Computed values

ordered Cd0.5Zn0.5WO4 (space group P2, monoclinic), (100) plane strained biaxially by -0.8% by PBEsol+U => energy relative to the unstrained cell 1.060 meV/atom, mean in-plane stress, positive in tension -1.662 GPa
PtAu3Sn4 (space group P2/m) by DFT-PBEsol => density 11.99 g/cm³, mean distance to the nearest neighbour 2.773 Å, lattice constant a 5.603 Å, lattice constant b 4.246 Å, lattice constant c 7.339 Å, β of the conventional cell 90.33 °
Pb3F5I (space group Cmc21, orthorhombic) by SevenNet-l3i5 (machine-learned potential) (remark: doubtful: it relaxed to a cell whose proportions differ from the given one's by over 8%) => volume 22.5 Å³/atom
Li2GeMoO6 (space group R-3, rhombohedral), under 4 GPa by DFT-r2SCAN => change in volume -2.205 %
Ga2AlNAs2 (space group P3m1, trigonal) by PBE+SOC => density of states within about 0.2 eV of the Fermi level 0.093 states/eV per atom
Sr2HfPbO6 (space group C2/m, monoclinic) by DFT-r2SCAN => electron effective mass 0.41 m_e
GaInN2 (space group P4/mmm), on the lattice of ScInN2 by PET-OMat-S (machine-learned potential) => elastic constant C44 135.1 GPa
LaNdH6 (space group R-3m, rhombohedral), (0001) plane strained biaxially by +1.5% by DFT-PBEsol => density of states within about 0.2 eV of the Fermi level 0.218 states/eV per atom, spin polarisation near the Fermi level 89.38 %, largest spin moment on one atom 3.127 μB
ordered Ge1.5Si1.5N4 (space group Pm, monoclinic), (100) plane strained biaxially by -1.5% by DFT-PBE => energy relative to the unstrained cell 6.345 meV/atom, mean in-plane stress, positive in tension -5.819 GPa
Ti4Ni4Si7 (space group I4/mmm, tetragonal) by DFT-PBE => volume 13.0 Å³/atom
orthorhombic PVO4 (space group Cmcm, orthorhombic), (001) plane strained biaxially by -1.5% by DFT-r2SCAN => largest spin moment on one atom 1.887 μB, energy relative to the unstrained cell 4.591 meV/atom, mean in-plane stress, positive in tension -4.178 GPa [measured: unstrained PVO4 (Cmcm): ordered moment 0.8 μB (for V, 2 K, neutron powder diffraction)]
HfZrO4 (space group Pc), +0.8% uniaxial strain along [010] by DFT-PBE => volume 11.5 Å³/atom
Sc3GaO6 (space group R3, rhombohedral), under 20 GPa by PBE0 => calculated band gap 6.90 eV
PdRuSi (space group P-62m) by DFT-PBE => magnetic moment 0.12 μB/atom
LiAsO2 (space group R-3m, rhombohedral), fixed LiSbO2 cell by DFT-PBE => mean distance to the nearest neighbour 2.313 Å, mean distance from the As site to its 6 nearest neighbours 2.277 Å
PbAl2HfO6 (space group P4/mmm, tetragonal) by DFT-PBE => shear modulus (Hill average) 117.7 GPa, Young's modulus (Hill average) 293.2 GPa, elastic constant C11 327.4 GPa, elastic constant C12 151.9 GPa, elastic constant C13 114.7 GPa